First-principles data

Task: estimate the rVV10 result for tetragonal Al3Cr4Ta (space group P4/mmm, No. 123).
Answer: volume 14.4 Å³/atom

Task: estimate the r2SCAN meta-GGA result for tetragonal AgLuS2 (space group I41md, No. 109) (under 1.5 GPa).
Answer: volume 20.6 Å³/atom

Task: estimate the MACE-MPA-0 (machine-learned potential) result for Sc5Al3 (space group P4/mmm).
Answer: volume 21.0 Å³/atom

Q: What does PET-OMAD-S+D3(BJ) (machine-learned potential) give for tetragonal ClF4NO (space group I4cm, No. 108) (under 1 GPa)?
A: The volume is 13.4 Å³/atom.

Task: estimate the HSE06+D3 result for tetragonal carbon dioxide (CO2) (space group P42/mnm, No. 136) (under 2 GPa).
Answer: volume 12.9 Å³/atom
When CO2 (Pa-3) at ambient pressure is measured, the volume is 14.82 Å³/atom (150 K, diffraction).

Task: estimate the HSE06 hybrid DFT result for rhombohedral AsAu2Se (space group R-3m, No. 166).
Answer: volume 19.7 Å³/atom

Q: What does r2SCAN meta-GGA give for Sc6C (space group P-31m)?
A: The volume is 22.4 Å³/atom.

Task: estimate the HSE06 hybrid DFT result for tetragonal CoMn4Ta5 (space group P4/mmm, No. 123).
Answer: volume 14.2 Å³/atom